Calculated properties

Calculations on NiAs-type SnCu [P6$_3$/mmc, no. 194] with vdW-DF2 yield a N(E) within ~0.2 eV of E$_F$ of 0.372 states/eV per atom and an avg. Fermi velocity v$_F$ of 10.54 10⁵ m/s. With B3PW91, we obtain for trigonal B1 Ga1 P1 Sb1 [P3m1, no. 156] (+1% biaxial strain parallel to (0001)) a calculated energy gap of 1.76 eV. Calculations on cubic gallium phosphide with MS2 yield a volume of 20.7 Å³/atom. When GaP (F-43m) is measured, the volume is 20.24 Å³/atom (diffraction). Calculations on rhombohedral Na1 Se2 Tl1 [R$\bar{3}$m, no. 166] with MACE-MPA-0+D3(BJ) (machine-learned potential) yield a bulk modulus of 39 GPa.